{"compound": "hexagonal BN", "method": "r²SCAN+D4", "net magnetic moment μ [μB/atom]": 0.00}
{"compound": "InGa2AlO6", "space_group": "Pna21, orthorhombic", "method": "r²SCAN", "shear modulus of elasticity [GPa]": 73.4, "tensile modulus [GPa]": 194}
{"compound": "GaTi4N3", "space_group": "P63/mmc, hexagonal", "system": "(10-12) face", "method": "r²SCAN", "surface energy per unit area [J/m²]": 2.10}
{"compound": "Th5Rh2", "space_group": "C2/c, monoclinic", "system": "(111) face", "method": "r²SCAN", "WF [eV]": 2.91}
{"compound": "Ta2CoB2", "space_group": "Immm, orthorhombic", "system": "(112) face", "method": "r²SCAN", "adsorption energy of intact H2O (r²SCAN) [eV]": -1.02}
{"compound": "Ag2In2GeSe6", "space_group": "Cc", "method": "HSE", "calculated direct gap E_g^dir [eV]": 1.41, "calculated band gap including spin-orbit coupling [eV]": 1.39, "measured": "optical gap = 1.59 eV (single crystal, 200 K), band gap = 1.62 eV (100 K, optical absorption edge)"}
{"compound": "Ti4Ta2Nb5", "space_group": "P-1, triclinic", "system": "(001) face", "method": "r²SCAN", "surface energy per unit area [J/m²]": 2.17}
{"compound": "TlYTe2", "space_group": "R-3m, rhombohedral", "method": "r²SCAN+rVV10", "volume [Å3/atom]": 34.1}
{"compound": "chalcopyrite LiInSe2", "space_group": "I-42d, tetragonal", "method": "r²SCAN+rVV10", "net magnetic moment μ [μB/atom]": 0.00}
{"compound": "Gd3AlN", "space_group": "Pm-3m, cubic", "method": "r²SCAN", "highest magnetic moment on any atom [Bohr magnetons]": 7.00, "magnetic polarization J [T]": 2.25, "magnitude of the spin polarization at the Fermi level [%]": 38, "ferromagnetic stabilization energy relative to the lowest competing magnetic order [meV per magnetic atom]": 11.1}
{"compound": "Sb5Se5S2", "space_group": "C2/m, monoclinic", "method": "r²SCAN", "net magnetic moment μ [μB/atom]": 0.00}
{"compound": "BiTeSe", "space_group": "C2/m, monoclinic", "method": "HSE", "calculated band gap E_g [eV]": 0.84}
{"compound": "CaBi3O6", "space_group": "C2/c, monoclinic", "system": "atoms: as cut", "method": "G₀W₀@r²SCAN", "calculated E_g^QP (G₀W₀) [eV]": 2.22}
{"compound": "CaCu4P2", "space_group": "P42/mnm", "method": "r²SCAN", "shear modulus of elasticity [GPa]": 62, "tensile modulus [GPa]": 157}
{"compound": "KSnAs", "space_group": "P63mc", "method": "HSE", "calculated direct gap E_g^dir [eV]": 0.92, "calculated band gap including spin-orbit coupling [eV]": 0.87, "measured": "optical gap = 0.65 eV (from a Tauc plot for an indirect gap, at an unstated temperature, by diffuse reflectance)"}
{"compound": "CdThMo3O12", "space_group": "P63/m, hexagonal", "method": "HSE", "net magnetic moment μ [μB/atom]": 0.00}
{"compound": "V5Al2C3", "space_group": "R-3m, rhombohedral", "method": "r²SCAN", "net magnetic moment μ [μB/atom]": 0.00}
{"compound": "ZrNi2Si2", "space_group": "I4/mmm, tetragonal", "method": "r²SCAN", "ΔH_f [eV atom⁻¹]": -0.84}
{"compound": "HfSnO4", "space_group": "P2/c, monoclinic", "system": "(11-1) face", "method": "r²SCAN", "adsorption energy of intact H2 (r²SCAN) [eV]": -0.21}
{"compound": "LiGaPo2", "space_group": "I-42d, tetragonal", "method": "HSE", "calculated band gap E_g [eV]": 1.39}
{"compound": "SrPdIn4", "space_group": "Cmcm", "method": "r²SCAN", "volume [Å3/atom]": 24.7}
{"compound": "As2SO6", "space_group": "P21212, orthorhombic", "method": "r²SCAN+rVV10", "shear modulus of elasticity [GPa]": 14, "tensile modulus [GPa]": 36}
{"compound": "V3TcB4", "space_group": "Pmm2, orthorhombic", "method": "r²SCAN", "mass density [g/cm3]": 6.67, "ΔE vs. competing phases [meV/atom]": -3, "cohesion energy [eV atom⁻¹]": 6.43, "total density of states (TDOS) at E_F [per eV per atom]": 0.44}
{"compound": "La15YSi24O72", "space_group": "P1, triclinic", "method": "r²SCAN", "calculated band gap E_g [eV]": 4.92}